DFT results

Task: estimate the r²SCAN+U result for monoclinic Mn7Sr7O20 (P2/m).
Answer: bulk modulus 163 GPa

Task: estimate the r²SCAN+U+rVV10 result for CdI2-type nickel(IV) oxide.
Answer: bulk modulus 85 GPa

Task: estimate the r²SCAN+rVV10 result for Bi2O3 (P-421c).
Answer: bulk modulus 42 GPa
Measurements on it find a bulk modulus of 38 GPa (powder, synchrotron X-ray diffraction in a diamond anvil cell).

Q: What does DFT (r2SCAN) give for orthorhombic Ga4Ni4Y3 (Immm)?
A: The bulk modulus is 103 GPa.

Q: What does DFT (r2SCAN) give for orthorhombic InSmS3 (Pmc21)?
A: The bulk modulus is 74 GPa.

Task: estimate the r²SCAN+rVV10 result for orthorhombic YLaTe3 (Cmcm).
Answer: bulk modulus 53 GPa

Task: estimate the DFT (r2SCAN) result for tetragonal AlIn2As3 (I-4m2).
Answer: bulk modulus 63 GPa

Task: estimate the r²SCAN+rVV10 result for tetragonal GdCsSe4 (P4/nbm).
Answer: bulk modulus 39 GPa

Q: What does DFT (r2SCAN) give for Cu23Sn6 (Fm-3m)?
A: The bulk modulus is 107 GPa.

Task: estimate the r²SCAN+U result for trigonal Nb6Mg3O11 (P-3m1).
Answer: bulk modulus 197 GPa

Task: estimate the r²SCAN+rVV10 result for monoclinic HgCuAgSiS4 (Pc).
Answer: bulk modulus 73 GPa

Q: What does r²SCAN+rVV10 give for cubic In4Mo (Im-3m)?
A: The bulk modulus is 81 GPa.